When Sc2MnAgC (P4/mmm) (+0.5% uniaxial strain along [001]) is calculated with r2SCAN meta-GGA, the D(E) averaged from about 0.4 eV below to about 0.4 eV above EF is 0.477 states/eV per atom, the highest zone-center phonon frequency of the computed cell is 706.9 cm^-1, the largest atomic spin magnetic moment is 3.111 Bohr magnetons, the ΔE vs. the undeformed cell is 0.275 meV/atom and the longitudinal stress in uniaxial tension (+) or compression (−) is 1.067 GPa.
When fct CoPt is calculated with optB86b-vdW, the D(E) averaged from about 0.4 eV below to about 0.4 eV above EF is 1.224 states/eV per atom, the electron spin polarization in an energy window around EF is -54.11 % and the largest atomic spin magnetic moment is 1.819 Bohr magnetons. Experimentally, it has an ordered moment of 1.7 μB (for Co, on a powder).
We ran rSCAN on Ti₂VC₂Si (P6₃mc) and found that its D(E) averaged from about 0.4 eV below to about 0.4 eV above EF is 0.389 states/eV per atom.
When Fe₄SbAs (Imma) is calculated with DFT-LDA, the D(E) averaged from about 0.4 eV below to about 0.4 eV above EF is 1.034 states/eV per atom, the electron spin polarization in an energy window around EF is -25.27 % and the largest atomic spin magnetic moment is 2.549 Bohr magnetons.
When ZrNiSi (Pnma) is calculated with OFR2, the D(E) averaged from about 0.4 eV below to about 0.4 eV above EF is 0.472 states/eV per atom.
When intermetallic AuAgSn (Imm2) is calculated with HISS+SOC, the D(E) averaged from about 0.4 eV below to about 0.4 eV above EF is 0.261 states/eV per atom.
When WNiPd3 (Cm) is calculated with r2SCAN meta-GGA, the D(E) averaged from about 0.4 eV below to about 0.4 eV above EF is 0.732 states/eV per atom, the highest zone-center phonon frequency of the computed cell is 232.8 cm^-1 and the enthalpy of mixing ΔH_mix from the I4/m end members WPd₄ and WNi₄ is 43.11 meV/atom.
When titanium carbide (Ti₄C) (Pm3̄m) is calculated with HSEsol, the D(E) averaged from about 0.4 eV below to about 0.4 eV above EF is 1.059 states/eV per atom and the highest zone-center phonon frequency of the computed cell is 637.8 cm^-1.
We ran r²SCAN+rVV10+SOC on lanthanum lutetium cobalt silicide (LaLuCo₂Si₂) (Imma) (uniaxially strained by +2.4% along [100], zero transverse strain) and found that its D(E) averaged from about 0.4 eV below to about 0.4 eV above EF is 0.536 states/eV per atom.
We ran r²SCAN+rVV10 on intermetallic Mg₂Au₂Ga (C2/m) and found that its D(E) averaged from about 0.4 eV below to about 0.4 eV above EF is 0.264 states/eV per atom.
We ran HSE06 hybrid DFT on Ta3W2Rh (P4/mmm) and found that its D(E) averaged from about 0.4 eV below to about 0.4 eV above EF is 0.486 states/eV per atom.
We ran HSE06 hybrid DFT on RuRh2Ga3 (P4/mmm) and found that its D(E) averaged from about 0.4 eV below to about 0.4 eV above EF is 0.182 states/eV per atom.